DFT results

compound & symmetry & case & method & remark & volume [Å³/atom] & experimental value \\
\hline
TiNbCAs & P63mc & - & PET-MAD-S 1.6 (machine-learned potential) & - & 13.8 & - \\
InMoTi$_{2}$ & P4/mmm, tetragonal & - & DFT-r2SCAN & - & 17.4 & - \\
CuO$_{3}$Sr$_{2}$ & Immm, orthorhombic & - & PET-OMAD-S (machine-learned potential) & - & 14.2 & volume = 14.54 Å³/atom (diffraction) \\
MnFeS2 & P-4m2 & - & rVV10 & doubtful & 18.0 & - \\
AlN$_{2}$Sc & P$\bar{4}$m2, tetragonal & +1% (001) biaxial strain & DFT-PBEsol & - & 12.4 & - \\
KO & P$\bar{6}$m2, hexagonal & - & AM05 & - & 18.9 & KO (Cmce): volume = 19.10 Å³/atom (diffraction) \\
CoPt2Ni & P2/m & -1.2% biaxial strain in the (001) plane & DFT-HSE06 & - & 13.5 & - \\
4H-SZn & - & 5 GPa & DFT-r2SCAN & - & 18.5 & SZn (4-layer polytype, P63mc) at ambient pressure: volume = 19.81 Å³/atom (diffraction) \\
layered LiRhO2 & R-3m & - & DFT-r2SCAN & - & 9.4 & - \\
1T-Se$_{2}$Sn & P$\bar{3}$m1, trigonal & - & r2SCAN+rVV10 & - & 26.3 & volume = 25.64 Å³/atom (diffraction) \\
CN$_{2}$NbTa$_{2}$ & Ama2, orthorhombic & - & DFT-HSE06 & - & 11.5 & - \\
scheelite LuO$_{4}$V & - & 5 GPa & HSE12s & - & 10.9 & LuO4V (I41/amd) at ambient pressure: volume = 12.80 Å³/atom (298 K, diffraction) \\